Calculated properties

compound & symmetry & system & functional & volume [Å³ per atom] & experimental value \\
\hline
TiNiPt3 & Cm & - & EAM (force field) & 14.4 & - \\
TaNb6Pd & Pm-3 & - & r2SCAN+SOC & 17.9 & - \\
half-Heusler HfPdSn & F-43m & - & PBEsol & 20.8 & volume 20.83 Å³/atom (diffraction) \\
ScPt3Al2 & P4/mmm & - & OFR2 & 15.3 & - \\
Rb2AuCl & Cmcm & +1.2% uniaxial strain along [010] & HSE06 & 38.3 & - \\
cubic titanium trialuminide & - & - & HSE06 & 15.5 & - \\
Ca2ScAuO6 & Fm-3m & - & r2SCAN & 12.5 & - \\
K2CaSnO4 & P2/m & - & r2SCAN+D3(BJ) & 14.7 & - \\